compound  space group  case  functional  remark  result  expt.
ordered Ba0.5Ca0.5TiO3  Fm-3m  (111) biaxial strain, ε = +0.75%  optB88-vdW  doubtful: the result may have an error that comes from the set-up or the analysis  mean electron effective mass 0.58 electron masses  -
Co3Pt2Cu3  P4mm  -2% biaxial strain in the (001) plane  GGA-PBEsol  -  calculated band gap 0.00 eV  -
Fe2Co2Pd3Ni  P2/m  (001) biaxial strain, ε = +1.6%  GGA-PBE  -  lattice constant a 4.660 Å; lattice constant b 2.687 Å; lattice constant c 8.640 Å; density 9.477 g/cm³; mean distance to the nearest neighbour 2.584 Å; shortest distance from Co to its first shell of neighbours 2.547 Å  -
Pb2CdWO6  Imm2  -  HSE06@PBE  -  calculated smallest direct gap 4.646 eV  -
ordered Rb0.5K0.5MgF3  P4/mmm  -2.4% biaxial (001) strain at constant perpendicular cell length  GGA-PBEsol  -  energy relative to the unstrained cell 10.41 meV/atom; mean in-plane stress, positive in tension -5.007 GPa  -
PtCuNi  F-43m  -  EAM (force field)  -  volume 13.7 Å³ per atom  -
Hf2VN3  P2/m  -1.2% biaxial strain in the (001) plane  MACE-MPA-0 (machine-learned potential)  -  volume 10.8 Å³ per atom  -
Mg2HfSiO6  Cc  -  WC  doubtful: it includes the strain energy of another functional's geometry  formation energy -2.99 eV per atom  -
Pd3Cu3Sn2  R-3m  -  DFT-LDA  doubtful: it includes the strain energy of another functional's geometry  formation energy -0.25 eV per atom  -
Sr3Sc3In2C2  P-4m2  -  PET-OMat-S (machine-learned potential)  -  formation energy -0.11 eV per atom  -
TiSnSe4  P3m1  -  PBE+D3(BJ)  -  volume 23.5 Å³ per atom  -
CoHg3O4  Cm  -  DFT-LDA  -  net magnetic moment 0.00 μB per atom  -
NbPtS4  P2/m  at 1 GPa  GGA-PBE  -  density of states within about 0.2 eV of the Fermi level 0.621 states/eV per atom  -
TiTaAl6  C2/m  (001) biaxial strain, ε = -2%  GGA-PBEsol  -  density of states within about 0.2 eV of the Fermi level 0.317 states/eV per atom; energy relative to the unstrained cell 10.77 meV/atom; mean in-plane stress, positive in tension -5.628 GPa  -
ordered In0.75Ga0.25Se0.75S0.25  P3m1  [1-100], [0001] shear strain component = +4.5%  PBE+D3(BJ)  -  energy relative to the unstrained cell 1.701 meV/atom; shear stress 0.422 GPa  -
Sc2InN3  C2/m  -  GGA-PBE  -  lattice constant a 16.76 Å; lattice constant b 3.240 Å; lattice constant c 5.612 Å; density 5.694 g/cm³; mean distance to the nearest neighbour 2.253 Å; β of the conventional cell 109.1 °  -
3C-silicon carbide  F-43m  -3% biaxial (001) strain at constant perpendicular cell length  EDIP (force field)  without LO-TO splitting  highest zone-center phonon frequency 1137 cm⁻¹  unstrained SiC (3C (zinc blende), F-43m): highest zone-centre phonon = 797.5 cm⁻¹ (292 K, FTIR reflectance)
SnSi2O6  C2  -  PW91  doubtful: it includes the strain energy of another functional's geometry  formation energy -2.28 eV per atom  -
ScGaAl2N4  P4mm  -2% uniaxial strain along [100]  PET-OMat-S (machine-learned potential)  -  volume 9.5 Å³ per atom  -
LaFeO3 (lanthanum ferrite)  R3m  -  revTPSS  -  formation energy -2.39 eV per atom  LaFeO3 (Pnma): formation enthalpy = -1374 kJ/mol (298 K)
HfZrO4  Pmmn  -1.6% uniaxial strain along [100]  GGA-PBEsol  -  mean electron effective mass 0.91 electron masses  -
La3AgSiS7  P63  -1.5% biaxial (0001) strain at constant perpendicular cell length  PBE+D3(BJ)  -  hole mass (harmonic mean over directions) 1.128 m_e  -
Ga2AlP2Sb  I-4m2  -  PBE+D3(BJ)+SOC  -  hole mass (harmonic mean over directions) 0.123 m_e  -
IrPtO4  Cmmm  -  GGA-PBEsol  -  density of states within about 0.2 eV of the Fermi level 0.661 states/eV per atom  -